At the GGA-PBE level, NaLiSc2S4 (#123) (remark: doubtful: the gap is so narrow that the bands may be crossed or inverted) shows a calculated smallest direct gap of 0.107 eV.

According to SCAN, wurtz-stannite AgCd2GaS4 (remark: doubtful: the cell isn't fully relaxed) has a calculated smallest direct gap of 1.505 eV. Experiment gives it a band gap of 2.28 eV (single crystal, 297 K, optical absorption edge).

According to GW (G0W0@PBE), carbon (#227) has a calculated smallest direct gap of 7.336 eV. In the lab, it shows a smallest direct gap of 7.3 eV (diamond, Γ25'v to Γ15c).

At the HSE level, rutile SnO2 (P42/mnm) shows a calculated smallest direct gap of 2.375 eV. In the lab, it shows a band gap of 3.47 eV (298 K).

At the GGA-PBEsol level, cubic strontium difluoride shows a calculated smallest direct gap of 6.755 eV.

At the HSE06@PBE level, CsNaF2 (#166) shows a calculated smallest direct gap of 7.521 eV.

At the DFT-LDA level, plumbous bromide (#64) (+0.5% equibiaxial strain in (001)) shows a calculated smallest direct gap of 2.344 eV. In the lab, unstrained PbBr2 (Pnma) shows a band gap of 4.23 eV (from exciton spectrum).

At the HSE level, PbZnSe2 (#187) shows a calculated smallest direct gap of 0.790 eV.

According to GW (G0W0@PBE), rutile-type silicon(IV) oxide has a calculated smallest direct gap of 7.777 eV. In experiments on it, the optical gap is 8.75 eV (single crystal, 290 K, optical absorption threshold).

At the PBE0 level, disilver sulfide (#225) (P = 4 GPa) (remark: doubtful: the k-mesh, or the interpolation on it, may be too coarse) shows a calculated smallest direct gap of 0.457 eV. Measurements on Ag2S (α, acanthite, P21/c) at ambient pressure find a band gap of 0.9 eV (300 K, direct).

At the revTPSS level, Cd6S3Te2Se (P31m) shows a calculated smallest direct gap of 0.472 eV.

According to GW (G0W0@PBE), HfPtS4 (P2/m) (-3.6% biaxial strain in the (100) plane, other dimensions held) has a calculated smallest direct gap of 1.220 eV.

At the HSE06@PBE level, Al2S2Te (#109) (in the unit cell of Ga2S2Te) shows a calculated smallest direct gap of 3.689 eV.

At the PBE+D2 level, YAl3O6 (#146) shows a calculated smallest direct gap of 4.970 eV.

According to HSE, Ag2LiScCl6 (#225) has a calculated smallest direct gap of 2.982 eV.

According to BLYP, 15R-SiC (R3m) (-0.75% biaxial strain in the (0001) plane) has a calculated smallest direct gap of 3.535 eV. As measured, unstrained SiC (cubic, F-43m) has a smallest direct gap of 6.0 eV (300 K).

According to DFT-LDA, In2GaAl4P7 (Imm2) has a calculated smallest direct gap of 1.271 eV.

According to rSCAN, Ga5AlN6 (#156) has a calculated smallest direct gap of 2.784 eV.

According to DFT-LDA, a sheet of Ga4Te2SeS (-2.4% biaxial strain in its plane) has a calculated smallest direct gap of 1.381 eV.

At the HSE06@PBE level, caesium iodide (#221) (in the unit cell of TlI) shows a calculated smallest direct gap of 4.701 eV. When unstrained CsI (CsCl type, Pm-3m) is measured, the band gap is 6.1 eV (mostly low-temperature values).

According to r²SCAN, BaSrZr2O6 (#38) has a calculated smallest direct gap of 4.144 eV.

At the TPSS level, Sc2InAl3N6 (#8) shows a calculated smallest direct gap of 2.075 eV.

According to GGA-PBEsol, CdZn4S5 (R3m) (on the lattice of CdZn4Se5) has a calculated smallest direct gap of 1.119 eV. In experiments on CdZn4S5 (alloy, F-43m), the band gap is 3.25 eV (film, 190 nm, optical absorption).

According to PBE0, MgCdZnO3 (P3m1) (+1.5% uniaxial strain along [1-100]) has a calculated smallest direct gap of 3.173 eV.